First-principles data

## B2 ScRu
LAK results
formation energy per atom: -0.60 eV atom⁻¹
measured: formation enthalpy = -89 kJ/mol, or -0.461 eV per atom (give or take 0.023, by direct synthesis calorimetry)

## AlB2-type manganese diboride
RPBE results
longitudinal velocity of sound: 8.89 km s⁻¹
transverse sound velocity: 5.42 km s⁻¹
θ_Debye: 885 K
measured: Debye temperature = 630 K (calorimetric, low temperature, acoustic modes only convention, low-temperature heat capacity)